First-principles data

tetragonal Fe2CrCSn (No. 123) by DFT-PBEsol (remark: without LO-TO splitting) => highest optical phonon frequency at Γ 651 cm-1
tetragonal LiZn2ScO4 (No. 121) by DFT-r2SCAN => calculated band-gap energy 3.1 eV
tetragonal CsPbI3 by DFT-r2SCAN => B_0 16 GPa; vs measured: CsPbI3 (Pnma): bulk modulus 14 GPa (powder, synchrotron XRD in a diamond anvil cell)
MgAl2Se2Te2 (C2) by DFT-PBEsol => Hill-averaged shear modulus G_H 16.92 GPa, isotropic Young's modulus in the Voigt–Reuss–Hill (VRH) scheme 43.27 GPa, ν_VRH 0.279, v_L (polycrystal) 3.666 km s⁻¹, transverse elastic wave velocity in the polycrystal 2.030 km s⁻¹
V2SnS4Se2 (P3m1) by DFT (LDA) (remark: doubtful: the smearing may have much effect on the result) => density of states N(E) averaged over approximately E_F ± 0.2 eV 0.883 states/eV per atom, spin polarisation of the electronic states near the Fermi level -4.51 %, highest spin magnetic moment among all atomic sites 0.226 μ_B
orthorhombic YNiS3 (No. 62) by DFT-HSE06 => calculated band-gap energy 0.0 eV
TiCo2NiSi5 (P3m1), +1.6% uniaxial strain along [11-20] by DFT-PBEsol => power reflection coefficient at 589 nm 49.26 %, n(589 nm) 4.212, k at 589 nm 2.458, n(193 nm) 1.638, k at 193 nm 2.740
tetragonal NpFe2Si2 (No. 139) by DFT-PBEsol => ρ_calc 9.492 g cm⁻³, mean nearest-neighbour (NN) spacing 2.401 angstrom, shortest Si–neighbor distance in the first coordination shell 2.247 angstrom
URhAl (P-62m) by PBEsol+SOC => net magnetization 0.5 μ_B/atom; vs measured: saturation moment per atom 0.35 μB (single crystal, 2 K, SQUID magnetometry)
orthorhombic Ga6AsSb5 (No. 21) by DFT-r2SCAN => hole conductivity effective mass (directional harmonic mean) 0.057 m_0
rhombohedral Co5PdCu2 (No. 160) by DFT-PBEsol => average volume per atom 11 Å³/atom
HfSnS2Te2 (Imma) by DFT-r2SCAN => calculated band-gap energy 0.0 eV
rhombohedral Cd5Hg2S6Se (No. 160) by PET-OMat-S+D3(BJ) (machine-learned potential) => B_0 57 GPa
cubic TiReFe4 (No. 216) by DFT-r2SCAN => average volume per atom 13 Å³/atom
zircon-type ScPO4, uniaxial strain ε = +2.4% along [100] by mBJ => hole conductivity effective mass (directional harmonic mean) 3.106 m_0
tetragonal Sc3Au2Zn (No. 123) by DFT-PBEsol => formation energy from the elements -0.7 eV atom⁻¹
L12 ZrIr3 (Pm-3m), at 2 GPa by DFT-r2SCAN => B_0 299 GPa
triclinic C15H26O3S (No. 1), at 0.5 GPa by rVV10 => average volume per atom 8 Å³/atom; vs measured: C15H26O3S (P1) at ambient pressure: volume 8.56 Å³/atom (293 K, diffraction)
Ba5Mg (C2/m) by r²SCAN+SOC => formation energy from the elements 0.0 eV atom⁻¹
trigonal BaBiSbO6 (No. 149) by PBEsol+D3(BJ) (remark: doubtful) => hole conductivity effective mass (directional harmonic mean) 3.452 m_0
tetragonal SrPdPb3 (No. 107) by DFT-HSE06 (remark: without LO-TO splitting) => highest optical phonon frequency at Γ 155 cm-1
rhombohedral AlInTe3 (No. 160) by ωB97X => calculated band-gap energy 5.4 eV
orthorhombic NbPdSi (No. 62), (010) plane strained biaxially by +2.4% by DFT-r2SCAN => average volume per atom 15 Å³/atom
monoclinic In3GaAl2Sb6 (No. 8), Cm chemical order, 67% hetero-pairs by DFT-r2SCAN => calculated band-gap energy 0.6 eV
cubic TlMnF3 (No. 221), uniaxial strain ε = +1% along [001] by B3PW91 => highest spin magnetic moment among all atomic sites 4.605 μ_B; vs measured: unstrained TlMnF3 (cubic perovskite, Pm-3m): ordered moment 4.9 μB (for Mn, 4.2 K, neutron diffraction)
MnCo2Ni9 (I4/mmm), I4/mmm order with 67% unlike pairs by DFT-r2SCAN => density of states N(E) averaged over approximately E_F ± 0.4 eV 0.877 states/eV per atom, spin polarisation of the electronic states near the Fermi level -67.93 %, highest spin magnetic moment among all atomic sites 3.618 μ_B, configurational energy (P4/mmm ordering taken as zero) -3.028 meV per atom
Li2CaGe (Fm-3m) by DFT (LDA) => density of states N(E) averaged over approximately E_F ± 0.2 eV 0.073 states/eV per atom
TlGaSeTe (R3m) by optB88-vdW (remark: doubtful: the gap is so narrow that the bands may be crossed or inverted) => calculated band-gap energy 0.1 eV
tetragonal Sr2IrPt3In4 (No. 115) by r²SCAN+D3(BJ)+SOC => density of states N(E) averaged over approximately E_F ± 0.2 eV 0.450 states/eV per atom
tetragonal CuIn3Sb2Se2 (No. 115) by DFT-PBEsol => formation energy from the elements -0.2 eV atom⁻¹
hexagonal Zn4InAlO7 (No. 194), uniaxial strain ε = -1.6% along [1-100] by HSE06@PBE => calculated band-gap energy 3.1 eV
trigonal Ga2B2As3Sb (No. 156), (10-10) plane strained biaxially by -2% by DFT-r2SCAN => cell length c 12.46 angstrom, ρ_calc 5.602 g cm⁻³, mean nearest-neighbour (NN) spacing 2.213 angstrom, shortest Sb–neighbor distance in the first coordination shell 2.483 angstrom, longest Sb–neighbour distance in the first coordination sphere 2.561 angstrom, strain component in the direction normal to (10-10) 1.409 %